Calculated properties

r2SCAN predicts that vacancy-ordered double perovskite Cs2PtBr6 (remark: without LO-TO splitting) has a highest phonon wavenumber at q = 0 (without LO–TO splitting) of 225 cm⁻¹.
HSE06 gives BaSr2Tl3S3Cl3 (Cm) (-2% biaxial strain in the (001) plane) a calculated min. direct gap of 3.607 eV.
vdW-DF-C09 gives CaLaZnCu (P3m1, No. 156) a V/N of 25 A^3/atom.
LDA predicts that HgO (P3221, No. 154) (+2.4% uniaxial strain along [0001]) has an E_strain of 1.256 meV atom⁻¹ and a stress along the uniaxial loading direction (positive for tension) of 1.207 GPa.
r2SCAN predicts that BaNi2P2 (I4/mmm, No. 139) (+3.6% biaxial strain in the (001) plane) has a lowest zone-centre optic mode frequency (negative when imaginary) of 28.07 cm⁻¹.
optB88-vdW predicts that half-Heusler HfPtGe (F-43m) (+3.6% uniaxial strain along [001], other dimensions held) (remark: without LO-TO splitting) has a highest phonon wavenumber at q = 0 (without LO–TO splitting) of 171 cm⁻¹.
PET-OMat-S (machine-learned potential) gives Lu2Ir3Ga (R-3m, No. 166) a formation energy per atom of -0.9 eV per atom.
PBEsol predicts that La6Sb3Se2S (C2/m, No. 12) (remark: without LO-TO splitting) has a highest phonon wavenumber at q = 0 (without LO–TO splitting) of 199 cm⁻¹.
r2SCAN gives NbMo5PtAg (Pmm2, No. 25) a DOS near EF (about ±0.2 eV) of 1.030 states/eV per atom.
HSE06 predicts that MgPbSeS (I41md, No. 109) has a formation energy per atom of -0.9 eV per atom.
OFR2 gives chalcopyrite AgInTe2 a V/N of 33 A^3/atom. When it is measured, the volume is 33.02 Å³/atom (diffraction).
PBEsol gives Cd2LaZn3 (P6/mmm) a formation energy per atom of -0.2 eV per atom.
evGW@r²SCAN gives GaBP2 (R3m, No. 160) a calculated min. direct gap of 2.272 eV.
TPSSh predicts that Sr2TlTaO6 (C2/m, No. 12) has a calculated min. direct gap of 3.437 eV.
QSGW predicts that CO2 (R-3m, No. 166) (at 6 GPa) has a calculated min. direct gap of 13.21 eV.
PBEsol gives WRu4Al3 (I4/mmm, No. 139) a DOS near EF (about ±0.2 eV) of 0.342 states/eV per atom, a Voigt–Reuss–Hill shear modulus of 130.7 GPa, a Hill-averaged Young's modulus of 334.1 GPa, a c11 of 431.8 GPa, a c12 of 161.0 GPa and a c13 of 163.3 GPa.